{"formula": "OsPS", "sg": "P2₁/c", "xc": "PBE", "D_calc [g/cm^3]": 9.01, "energy relative to competing phases [meV per atom]": -77, "cohesive energy [eV per atom]": 5.51, "expt.": "density 9.24 g/cm³ (arsenopyrite type, 298 K, X-ray density)"}
{"formula": "D019 Ni₃Sn", "xc": "the RPA on formation and cohesion (on PBEsol's orbitals)", "remark": "from white Sn", "energy of formation from the elements within the RPA [eV per atom]": -0.21, "expt.": "formation enthalpy -99.6 kJ/mol (LT, 298 K, nominal composition Ni0.74Sn0.26, tin solution calorimetry)"}
{"formula": "SrAl2Te4", "sg": "I422", "xc": "an optimally tuned hybrid with spin-orbit coupling", "computed band gap [eV]": 2.40}
{"formula": "Rb₄Au₅", "sg": "R3̄m", "xc": "PBEsol", "computed band gap [eV]": 0.00}
{"formula": "Pd₇Pt₂Pb", "sg": "Cmmm", "xc": "PBE", "mean atomic volume [Å3/atom]": 16.1}
{"formula": "Zr₂BiSb₃", "sg": "P2₁/m", "xc": "r2SCAN", "D_calc [g/cm^3]": 8.36, "cohesive energy [eV per atom]": 4.09, "total DOS at the Fermi energy [per eV per atom]": 0.20}
{"formula": "α-strontium metatantalate", "xc": "G0W0@r2SCAN, before the exciton", "computed Eg (G0W0, no excitonic correction) [eV]": 5.28}
{"formula": "hexagonal ammonium fluoride", "xc": "PBE", "D_calc [g/cm^3]": 0.99, "energy relative to competing phases [meV per atom]": -47, "cohesive energy [eV per atom]": 3.51, "expt.": "density 1.009 g/cm³ (solid, 298 K, hexagonal)"}
{"formula": "calcium diazenide (CaN₂)", "sg": "I4/mmm", "xc": "r2SCAN", "mean atomic volume [Å3/atom]": 12.9}
{"formula": "LiHCO₃·H₂O", "sg": "P1̄", "xc": "r2SCAN+rVV10", "formation energy [eV per atom]": -1.44}
{"formula": "ReNiP", "sg": "Pnma", "xc": "r2SCAN", "formation energy [eV per atom]": -0.27}
{"formula": "K₃FeO₂", "sg": "P4₂/mnm", "xc": "r2SCAN", "mean atomic volume [Å3/atom]": 22.2, "expt.": "K3FeO2 (P41212): volume 21.39 Å³/atom (diffraction)"}
{"formula": "L10 PdCd", "xc": "r2SCAN", "D_calc [g/cm^3]": 10.75, "energy relative to competing phases [meV per atom]": -51, "cohesive energy [eV per atom]": 3.05, "total DOS at the Fermi energy [per eV per atom]": 0.23}
{"formula": "TlVF₆", "sg": "R3̄m", "xc": "r2SCAN", "magnetic moment per atom [μB/atom]": 0.00}
{"formula": "KMn2P2", "sg": "I4/mmm", "xc": "HSE06", "D_calc [g/cm^3]": 3.25}
{"formula": "TlAsO₂", "sg": "Cc", "xc": "HSE06+D3", "magnetic moment per atom [μB/atom]": 0.00}